Calculations on Ge2Sn7C3 (Cm) with r2SCAN yield a density of 6.283 g/cm³, a mean distance to the nearest neighbour of 2.297 Å, a lattice constant a of 19.96 Å, a lattice constant b of 3.414 Å, a lattice constant c of 8.729 Å and a β of the conventional cell of 115.9 °.

Calculations on the Ir-Cu-Pd compound Ir4CuPd3 (Fmm2) with PET-OMat-S (machine-learned potential) yield a volume of 14.5 Å³/atom.

With SCAN, we obtain for SnSiO4 (Cmmm) a volume of 9.8 Å³/atom.

Calculations on the Ta-Mo compound Ta2Mo5 (C2/m) with PBEsol (remark: without LO-TO splitting) yield a highest zone-center phonon of 264 cm-1.

With MS1, we obtain for C2Cl4N3P (Cmcm) (+1.5% biaxial strain parallel to (010), zero out-of-plane strain) a calculated smallest direct gap of 4.184 eV.

With HSE06, we obtain for iron digermanide (P4/mmm) (ferromagnetic (110) planes stacked antiferromagnetically) a calculated band gap of 0.00 eV. In the lab, FeGe2 (I4/mcm) shows a band gap of 0 eV (metallic, no gap).

Calculations on Ga4AlAs3Sb2 (Imm2) (+1.5% biaxial strain parallel to (100), zero out-of-plane strain) with r2SCAN yield a calculated smallest direct gap of 0.359 eV.

With rVV10, we obtain for FeV2TeSe5 (Cm) a volume of 21.6 Å³/atom.